With rev-vdW-DF2, we obtain for monoclinic FePtSi2 (P21) (remark: doubtful: it includes the strain energy of another functional's geometry) a formation energy per atom of -0.42 eV atom⁻¹.
With GGA-PBEsol, we obtain for the (100) surface of MgSc2Ga2 (P4/mbm) (7.2 Å film) (remark: doubtful) a DOS near EF (about ±0.2 eV) of 0.986 states/eV per atom.
Calculations on Ga2Al3As2P3 (Cm) with GGA-PBE yield a mean P–neighbor distance (4 nearest neighbors) of 2.396 angstrom.
Calculations on a neutral Al interstitial in trigonal InGa3Al2As6 (P3m1) (36-atom cell, from the pure elements) with AM05 (remark: doubtful: it includes the strain energy of another functional's geometry) yield an E_form of 2.76 eV.
With DFT-LDA, we obtain for hexagonal NbP(11-20) surface (P-6m2) (4.9 Å film) a DOS near EF (about ±0.2 eV) of 1.020 states/eV per atom.
Calculations on trigonal Pb3GeSn2(11-20) surface (P3m1) (9.5 Å film) with WC yield a computed bandgap energy of 0.00 eV.
Calculations on the (0001) surface of GaAlO3 (R-3) (4.5 Å film) with PBE+D4 yield an electron affinity χ of 3.28 eV.
With PBE+D3(BJ), we obtain for the (001) surface of Cu2As (P4/nmm) (11.9 Å film) a DOS near EF (about ±0.2 eV) of 0.419 states/eV per atom.
With GGA-PBE, we obtain for an ultrathin sheet of hexagonal HfSe2 (P63/mmc) (2 layers) a computed lowest direct band-gap energy E_dir of 1.036 eV. When bulk HfSe2 (1T, P-3m1) is measured, the smallest direct gap is 2.02 eV (reflectivity).
With r²SCAN, we obtain for orthorhombic YScIn2N4 (Pmm2) a computed bandgap energy of 1.92 eV.
Calculations on rhombohedral PdNi (R-3m) with GGA-PBE yield a unit-cell edge length a of 2.691 angstrom and a lattice constant c of 25.55 angstrom.
Calculations on P incorporated on the O sublattice (next to 3 Mg and 3 Zn) in rhombohedral ordered Mg0.6Zn0.4O (R-3m) (1 in 20) with GGA-PBEsol yield a unit-cell edge length a of 3.030 angstrom, a lattice constant c of 37.49 angstrom, an average distance from the dopant site to its 6 nearest neighbors of 2.319 angstrom and a volume change per atom of 4.549 %.